Computed values

* coloradoite (HgTe), [001] axis strained uniaxially by +2.4%: MACE-MPA-0+D3(BJ) (machine-learned potential) lowest zone-centre optic mode frequency (negative when imaginary) 103.7 cm-1
* hexagonal SiO$_2$ (P6$_2$22), under biaxial strain of +1.5% in the (0001) plane: Tersoff (force field) volume per atom 14.4 Å³/atom [experiment: unstrained SiO2 (P6222): volume 13.23 Å³/atom (diffraction)]
* GaAl2BN4 (Pmm2): GGA-PBEsol B$_0$ 228 GPa
* hcp Ru (P6$_3$/mmc), under biaxial strain of -2.4% in the (11-20) plane: GGA-PBEsol volume per atom 12.9 Å³/atom [experiment: unstrained Ru (P63/mmc): volume 13.57 Å³/atom (diffraction)]
* jadeite (NaAlSi$_2$O$_6$) (C2/c), under biaxial strain of -0.75% in the (001) plane: r2SCAN meta-GGA unit cell dimension a 9.357 Å, lattice parameter b 8.492 Å, c lattice constant 5.238 Å, crystal density 3.378 g/cm^3, average nearest-neighbor distance 1.708 Å, minimum first-shell distance around Si 1.593 Å [experiment: NaAlSi2O6 (C2/c): a = 9.428, b = 8.565, c = 5.226 Å (single crystal, single-crystal X-ray diffraction, on the paper's own axes); unstrained NaAlSi2O6 (jadeite, C2/c): density 3.34 g/cm³]
* tetragonal MgGaCH (P4/mmm), constrained to the MgAlCH lattice: rSCAN DOS within ~0.2 eV of E$_F$ 0.106 states/eV per atom
* TiTe$_2$, sheet: GGA-PBE DOS within ~0.2 eV of E$_F$ 0.476 states/eV per atom
* orthorhombic Ru$_{11}$Ir (Pmm2): SevenNet-l3i5 (machine-learned potential) enthalpy of formation -0.01 eV per atom